First-principles data

FeBr2Cl (space group Imm2) by r2SCAN+U+rVV10 → atomic volume 27 A^3/atom
LiIn2Br3 (space group Pnma) by r2SCAN+rVV10 → atomic volume 30 A^3/atom
Ba6Sr3Zn (space group P2_1/m) by DFT-r2SCAN → atomic volume 57 A^3/atom
C4H8Cl2CoO2 (space group C2/c) by r2SCAN+rVV10 → atomic volume 10 A^3/atom; vs observed: volume = 10.65 Å³/atom (293 K, diffraction)